[PBEsol] Ge₃Si (P-4m2, #115): volume = 22.0 Å^3/atom
[LAK] VAlB4 (Pmmm): volume = 8.1 Å^3/atom
[LDA] NiAs-type MoN: volume = 9.7 Å^3/atom; vs experimental value: MoN (P63mc): volume = 10.01 Å³/atom (diffraction)
[WC] Sn₂GeSi (Pmm2, #25), (001) in-plane biaxial strain of +1%, no out-of-plane cell relaxation: calculated energy gap = 0.00 eV
[HSE06] fluorite-type BaCl₂: calculated lowest direct bandgap = 6.903 eV
[MACE-MPA-0 (machine-learned potential)] Mn-Fe-Pd-Ni compound MnFePdNi₅ (Immm, #71) (remark: without LO-TO splitting): highest optical phonon frequency at Γ = 293 cm-1
[PBEsol] MnNa₃CPO₇ (P2₁/m, #11): a = 5.145 Å, b-axis lattice constant = 6.738 Å, unit-cell edge length c = 8.984 Å, density = 2.974 g/cm3, mean nearest-neighbour distance = 1.695 Å, β angle of the conventional unit cell = 90.30 deg; vs experimental value: a = 8.99, b = 6.74, c = 5.16 Å (synchrotron powder XRD, on the paper's own axes), density = 2.9 g/cm³ (sidorenkite)
[LDA] diamond cubic Si (Fd-3m): volume = 19.7 Å^3/atom; vs experimental value: volume = 20.02 Å³/atom (298 K, diffraction)
[PBE] Ti (Im-3m) (remark: doubtful: the cell is unstable against strain in DFT): elastic tensor component C11 = 90.73 GPa, elastic tensor component C12 = 113.6 GPa, elastic tensor component C44 = 40.83 GPa
[LDA] Ge₆SeTe₅ (Cm, #8), (001) in-plane biaxial strain of +2%, no out-of-plane cell relaxation: directional harmonic mean hole mass ⟨1/m_h*⟩⁻¹ = 0.196 m_e, strain energy per atom = 6.233 meV/atom, average in-plane stress (tensile positive) = 1.877 GPa
[GW (G₀W₀@LDA)] c-BN: calculated energy gap = 6.32 eV; vs experimental value: band gap = 6.0 eV (cubic)
[r²SCAN+D3(BJ)] InGaSb₂ (indium gallium antimonide) (P3m1, #156) (remark: doubtful): G_Hill = 26.15 GPa, Young's modulus E in the Hill approximation = 66.60 GPa, elastic tensor component C11 = 85.26 GPa, elastic tensor component C12 = 34.88 GPa, elastic tensor component C13 = 23.53 GPa, elastic tensor component C33 = 107.5 GPa
[PBE] Hf₂CSi (R-3m, #166) (remark: without LO-TO splitting): highest optical phonon frequency at Γ = 567 cm-1
[WC] Sr₃As₄ (strontium arsenide) (Fdd2, #43), using the Sr₃P₄ cell parameters: electron band mass = 0.29 m_e
[PET-OMAD-S (machine-learned potential)] BaSrHf₂O₆ (barium strontium hafnium oxide) (P4/mmm, #123), biaxial ε_∥ = +2%, (001) plane: volume = 14.5 Å^3/atom
[PBE] CeB₆ (cerium boride) (Pm-3m, #221), uniaxial strain ∥ [111]: +1%: largest single-site spin moment (m_max) = 0.693 Bohr magnetons, strain energy per atom = 0.542 meV/atom, σ (uniaxial, tension positive) = 1.814 GPa; vs experimental value: unstrained CeB6 (CaB6 type, Pm-3m): ordered moment = 0.7 μB (for Ce, 1.3 K)